{"formula": "anatase titania", "case": "+2% uniaxial deformation along [110], cell otherwise fixed", "xc": "HSEsol", "theoretical band gap [eV]": 3.5, "measured": "unstrained TiO2 (anatase, I41/amd): band gap = 3.2 eV (bulk value)"}
{"formula": "Cu4Zn4AsP3", "sg": "P-43m", "xc": "LDA", "density of states within about 0.4 eV of the Fermi level [states/eV per atom]": 0.087}
{"formula": "CoPt3Ni2", "sg": "C2/m", "case": "-0.75% biaxial strain in the (001) plane", "xc": "EAM (force field)", "energy relative to the unstrained cell [meV/atom]": 1.022, "mean in-plane stress, positive in tension [GPa]": -1.731}
{"formula": "BaPbZr2O6 (barium lead zirconium oxide)", "sg": "No. 25", "case": "shear strain of +4.5% between the [001] and [100] directions", "xc": "RPBE", "theoretical smallest direct gap [eV]": 3.702}
{"formula": "ZrNCl (zirconium chloronitride)", "case": "atomically thin sheet, in-plane εxx = εyy = -2.4%", "xc": "WC", "electron affinity [eV]": 4.2}
{"formula": "Sr2TiRuO6 (strontium titanium ruthenium oxide)", "sg": "No. 123", "xc": "SevenNet-l3i5 (machine-learned potential)", "volume [Å³ per atom]": 12}
{"formula": "Al3GaSb2As2", "sg": "Cmm2", "case": "+3.6% biaxial strain in the (001) plane", "xc": "SCAN", "theoretical smallest direct gap [eV]": 0.491}
{"formula": "ordered Sc0.6In0.4N", "sg": "No. 139", "case": "(001)-plane biaxial strain: +1.5%", "xc": "RPBE", "volume [Å³ per atom]": 13}
{"formula": "Ba2HgO3 (barium mercury oxide)", "sg": "No. 15", "xc": "MACE-MPA-0 (machine-learned potential)", "lowest optical phonon at the zone centre (negative if imaginary) [cm⁻¹]": 21.87}
{"formula": "ordered Cd0.75Zn0.25S", "sg": "No. 215", "xc": "PBE", "remark": "doubtful", "static permittivity": 10}
{"formula": "NaAuF4 (sodium tetrafluoroaurate(III))", "sg": "No. 140", "case": "(110)-plane biaxial strain: -1%", "xc": "PBE", "remark": "doubtful", "hole mass (harmonic mean over directions) [m_e]": 2.376}
{"formula": "intermetallic AuCuSn2", "sg": "No. 187", "xc": "PBE", "lowest optical phonon at the zone centre (negative if imaginary) [cm⁻¹]": 44.32}
{"formula": "SnGeSb4Te8", "sg": "Cm", "case": "-1% biaxial strain in the (100) plane", "xc": "PBE+D3(BJ)", "longest distance from Sn to its first shell of neighbours [Å]": 3.290, "strain normal to the (100) plane [%]": 1.171}
{"formula": "ZrSSe", "case": "atomically thin sheet, in-plane εxx = εyy = +2%", "xc": "HSE06", "theoretical smallest direct gap [eV]": 2.110}
{"formula": "TaHfSi2O8", "sg": "No. 12", "case": "under biaxial strain of -2.25% in the (100) plane, other dimensions fixed", "xc": "r2SCAN+D3(BJ)", "mean distance to the nearest neighbour [Å]": 1.754, "shortest distance from Ta to its first shell of neighbours [Å]": 1.952, "longest distance from Ta to its first shell of neighbours [Å]": 2.026}
{"formula": "HfSnTe4 (hafnium tin telluride)", "sg": "No. 115", "xc": "MACE-MPA-0 (machine-learned potential)", "remark": "doubtful", "energy of formation [eV per atom]": -0.3}
{"formula": "TlAgTeO3", "sg": "No. 45", "case": "shear strain of +2.25% between the [100] and [010] directions", "xc": "r2SCAN", "hole mass (harmonic mean over directions) [m_e]": 4.189}
{"formula": "Au2BeSiC2", "sg": "No. 187", "xc": "r2SCAN+rVV10", "theoretical band gap [eV]": 0.0}
{"formula": "zinc-blende ZnS", "xc": "MACE-MPA-0 (machine-learned potential)", "shear modulus (Hill average) [GPa]": 31.00, "Young's modulus (Hill average) [GPa]": 81.17, "elastic constant C11 [GPa]": 93.15, "elastic constant C12 [GPa]": 59.76, "elastic constant C44 [GPa]": 46.87, "measured": "shear modulus = 31.2 GPa (β), Young's modulus = 74.5 GPa (zinc blende), C11 = 107.9 GPa (cubic, single crystal, 298 K), C12 = 65 GPa (sphalerite, single crystal, 298 K), C44 = 46.2 GPa (cubic ZnS structure)"}
{"formula": "high quartz (silicon dioxide)", "case": "under biaxial strain of +1.6% in the (10-10) plane, other dimensions fixed", "xc": "HSE06@PBE", "theoretical smallest direct gap [eV]": 7.392, "measured": "unstrained SiO2 (P42/mnm): optical gap = 8.75 eV (single crystal, 290 K, optical absorption threshold)"}
{"formula": "TaZrSi2 (tantalum zirconium silicide)", "sg": "No. 166", "case": "(0001)-plane biaxial strain: +2%", "xc": "PBEsol", "remark": "without LO-TO splitting", "top optical phonon [cm⁻¹]": 371}
{"formula": "Ta2Cr3NbC6 (tantalum chromium niobium carbide)", "sg": "No. 47", "case": "[010] axis strained uniaxially by +0.75%", "xc": "PBEsol", "net moment [μB per atom]": 0.5}
{"formula": "Cu2ScAlO4", "sg": "P-3m1", "xc": "PBE", "lowest optical phonon at the zone centre (negative if imaginary) [cm⁻¹]": 56.80, "mean electronic relative permittivity": 5.713, "long-wavelength refractive index (mean over directions)": 2.390, "birefringence (extraordinary less ordinary index)": -0.221}
{"formula": "Cs2PbZnBr6", "sg": "I4/m", "xc": "LAK", "remark": "doubtful: it includes the strain energy of another functional's geometry", "energy of formation [eV per atom]": -1.6}